With HSE06, we obtain for TlGaO2 (No. 122) a mean atomic volume of 16.2 Å³/atom. Calculations on titanium trisulfide (No. 11) with vdW-DF-cx yield a mean atomic volume of 18.0 Å³/atom. Experiment gives it a volume of 18.12 Å³/atom (293 K, diffraction). With r²SCAN+rVV10, we obtain for AuTeCl (No. 14) a mean atomic volume of 26.9 Å³/atom. With r²SCAN+rVV10, we obtain for La2GdO4Br (No. 123) a formation energy ΔEcp relative to the most competing phases of 74 meV/atom. Calculations on CaRhO3 (No. 63) with r2SCAN (remark: the magnetic order is undecided) yield a maximum local moment m_max of 0.49 μ_B, a saturation magnetic polarisation Js of 0.21 T, a magnitude of the spin polarisation P at the Fermi energy of 100 % and an energy of the lowest non-ferromagnetic order relative to the ferromagnetic state of 2 meV per magnetic atom. With DD-r²SCANH, we obtain for sodium disilicate (No. 37) a calculated electronic band gap of 9.00 eV. Calculations on Pd2ZnAl (No. 225) with r2SCAN yield an enthalpy of formation of -0.75 eV atom⁻¹. With PBE, we obtain for LiTiNiAl (No. 216) a calculated electronic band gap of 0.76 eV. Calculations on BeGaReO6 (No. 4) with r²SCAN+rVV10 yield a calculated electronic band gap of 3.99 eV. Calculations on Ni2CoSe2 (No. 5) with r2SCAN yield a theoretical density of 7.34 g/cc, a formation energy ΔEcp relative to the most competing phases of 79 meV/atom, an E_coh of 4.02 eV atom⁻¹ and a D(EF) of 0.44 per eV per atom. Calculations on LiAlC (No. 186) with r²SCAN+rVV10 yield a mean atomic volume of 9.8 Å³/atom. Calculations on BiReO5 (No. 4) with r²SCAN+rVV10 yield an enthalpy of formation of -1.60 eV atom⁻¹. Calculations on trirutile lithium hexafluorogermanate with r2SCAN yield a shear elastic modulus of 35 GPa and an elastic modulus (E) of 88 GPa. Calculations on Fe5Ti9O26 (No. 2) with r²SCAN+U yield a total magnetic moment per atom of 0.10 Bohr magnetons per atom. Calculations on CsBaCrF5 (No. 139) with r²SCAN+U+rVV10 yield a total magnetic moment per atom of 0.00 Bohr magnetons per atom. Calculations on ReAl (No. 129) (NM calculation) with r2SCAN yield an enthalpy of formation of -0.36 eV atom⁻¹. With HSE06, we obtain for Sc3Se2Br5 (No. 12) a calculated direct band gap of 2.30 eV. With r2SCAN, we obtain for Cs4CdSe3 (No. 174) a theoretical density of 4.37 g/cc, a formation energy ΔEcp relative to the most competing phases of 80 meV/atom and an E_coh of 2.60 eV atom⁻¹. Calculations on Fe6Rh2N (No. 65) with r2SCAN yield a maximum local moment m_max of 3.23 μ_B, a saturation magnetic polarisation Js of 2.15 T, a magnitude of the spin polarisation P at the Fermi energy of 39 % and an energy of the lowest non-ferromagnetic order relative to the ferromagnetic state of 26.3 meV per magnetic atom. With r²SCAN+rVV10, we obtain for ordered KBa0.5Sr0.5As (No. 187) a formation energy ΔEcp relative to the most competing phases of 19 meV/atom. With r2SCAN, we obtain for Na2SiSe3 (No. 9) a bulk modulus B0 of 21 GPa. With r²SCAN+rVV10, we obtain for AuInTe2 (No. 111) an enthalpy of formation of -0.25 eV atom⁻¹. With r2SCAN, we obtain for RaSrZrO4 (C2/m) a total magnetic moment per atom of 0.00 Bohr magnetons per atom. Calculations on alpha-beryllia with the RPA on formation and cohesion (on PBEsol's orbitals) yield a RPA energy of formation ΔEf of -3.02 eV atom⁻¹ and an atomisation energy per atom within the random phase approximation (RPA) of 5.82 eV atom⁻¹. In the lab, it shows a formation enthalpy of -609.4 kJ/mol, or -3.158 eV/atom (298 K, Kubaschewski thermochemical tables) and a cohesive energy of 282.8 kcal/mol.